Computed values

europium manganite (EuMnO3) [Pnma, #62] by rVV10 => lattice constant a 5.478 Å, lattice constant b 7.704 Å, lattice constant c 5.448 Å; vs experiment: a = 5.866, b = 7.448, c = 5.34 Å (diffraction, on the paper's own axes)
gamma-silver iodide by r²SCAN+D4 => lattice constant a 6.539 Å; vs experiment: a = 6.48 Å (zinc blende (γ))